DFT results

With SevenNet-0+D3(BJ) (machine-learned potential), we obtain for O2SnZn (space group P4mm) an enthalpy of formation of -1.20 eV atom⁻¹.
Calculations on In4GaSb5 (space group Imm2) with DFT (PBE) (remark: doubtful: it includes the strain energy of another functional's geometry) yield an enthalpy of formation of -0.13 eV atom⁻¹.
With optB88-vdW, we obtain for Cd4HgRh2Si (space group R3m) an enthalpy of formation of -0.05 eV atom⁻¹.
With r2SCAN meta-GGA, we obtain for Ge3Hf3N8 (space group Cc) an enthalpy of formation of -0.89 eV atom⁻¹.
With PET-OMAD-S (machine-learned potential), we obtain for CdHgSeTe (space group P3m1) an enthalpy of formation of -0.31 eV atom⁻¹.
With PET-MAD-S 1.6 (machine-learned potential), we obtain for Li2S7SrTa2 (space group I4/mmm) an enthalpy of formation of -1.35 eV atom⁻¹.
With MACE-MPA-0+D3(BJ) (machine-learned potential), we obtain for AlLuO6Sc2 (space group P-6m2) an enthalpy of formation of -3.51 eV atom⁻¹.
With TPSS, we obtain for ordered Ta0.5Nb0.5C (space group C2/m) (chemically ordered, C2/m) (remark: doubtful: it includes the strain energy of another functional's geometry) an enthalpy of formation of -0.71 eV atom⁻¹.
With r2SCAN meta-GGA, we obtain for Hg2CdSeTe2 (space group Imm2) (remark: doubtful: it includes the strain energy of another functional's geometry) an enthalpy of formation of -0.34 eV atom⁻¹.
With DFT (PBE), we obtain for C4HfTa3 (space group Pm-3m) an enthalpy of formation of -0.75 eV atom⁻¹.
Calculations on TiWCo3Al3 (space group R-3m) with DFT-LDA (remark: doubtful: it includes the strain energy of another functional's geometry) yield an enthalpy of formation of -0.19 eV atom⁻¹.
With DFT (PBE), we obtain for CrMo2N6Ta3 (space group C2/m) an enthalpy of formation of -0.70 eV atom⁻¹.
With vdW-DF-cx, we obtain for HfZrO4 (space group P-4m2) an enthalpy of formation of -3.71 eV atom⁻¹.
Experimentally, LiAl (Fd-3m) has a formation enthalpy of -48.6 kJ/mol, or -0.252 eV/atom (experimental value quoted from Barin's thermochemical tables). With PBE+D3(BJ), we obtain for LiAl (space group P4/mmm) (remark: doubtful: it includes the strain energy of another functional's geometry) an enthalpy of formation of -0.13 eV atom⁻¹.
Calculations on MoCoAl2 (space group P4/mmm) with DFT (PBE) yield an enthalpy of formation of -0.33 eV atom⁻¹.
With PBE+D3(BJ), we obtain for B4CdLi8O12Sr (space group P2/m) (remark: doubtful: it includes the strain energy of another functional's geometry) an enthalpy of formation of -2.35 eV atom⁻¹.
Calculations on PdPtTa6 (space group P4/mmm) with DFT (PBEsol) (remark: doubtful: it includes the strain energy of another functional's geometry) yield an enthalpy of formation of -0.19 eV atom⁻¹.
Calculations on S6SnTaTi (space group P3m1) with r2SCAN meta-GGA (remark: doubtful: it includes the strain energy of another functional's geometry) yield an enthalpy of formation of -1.05 eV atom⁻¹.
With DFT (PBEsol), we obtain for AlInO6Zn3 (space group R3m) an enthalpy of formation of -1.90 eV atom⁻¹.
With DFT-LDA, we obtain for ordered MoS0.25Se1.25Te0.5 (space group P3m1) (P3m1 ordering, 15% unlike pairs) (remark: doubtful: it includes the strain energy of another functional's geometry) an enthalpy of formation of -0.60 eV atom⁻¹.
With MS2, we obtain for Ga4SbAs3 (space group P-43m) an enthalpy of formation of -0.27 eV atom⁻¹.
Calculations on ordered Ba0.5Ca0.5NbO3 (space group P4/mmm) with DFT (PBE) (remark: doubtful: it includes the strain energy of another functional's geometry) yield an enthalpy of formation of -2.76 eV atom⁻¹.
Calculations on Ag3O2Rb (space group P-3m1) with DFT (PBEsol) (remark: doubtful: it includes the strain energy of another functional's geometry) yield an enthalpy of formation of -0.36 eV atom⁻¹.
With DFT-LDA, we obtain for HfN2V (space group P-6m2) an enthalpy of formation of -1.67 eV atom⁻¹.
Experiment gives MgTiO3 (R-3) a formation enthalpy of -1576.2 kJ/mol. Calculations on magnesium metatitanate (space group P4mm) with PBE+D3(BJ) yield an enthalpy of formation of -2.76 eV atom⁻¹.
Calculations on CoLaMn (space group Imma) with AM05 (remark: doubtful: it includes the strain energy of another functional's geometry) yield an enthalpy of formation of 0.14 eV atom⁻¹.
With MACE-MPA-0 (machine-learned potential), we obtain for ordered SrZr0.5Ti0.5O3 (space group Pmm2) an enthalpy of formation of -3.31 eV atom⁻¹.
With DFT (PBE), we obtain for LaSc4Al2N7 (space group I4mm) an enthalpy of formation of -1.41 eV atom⁻¹.
With r2SCAN meta-GGA, we obtain for NiAs-type CrTe (space group P63/mmc) (spins ferromagnetic) (remark: doubtful: it includes the strain energy of another functional's geometry) an enthalpy of formation of -0.33 eV atom⁻¹.
Calculations on AuNiPdSn (space group P3m1) with DFT (PBE) yield an enthalpy of formation of -0.02 eV atom⁻¹.
With PET-OMAD-S (machine-learned potential), we obtain for Ge7Si (space group P3m1) an enthalpy of formation of 0.01 eV atom⁻¹.
With PET-OMat-S (machine-learned potential), we obtain for CoSi4V (space group R-3m) an enthalpy of formation of -0.28 eV atom⁻¹.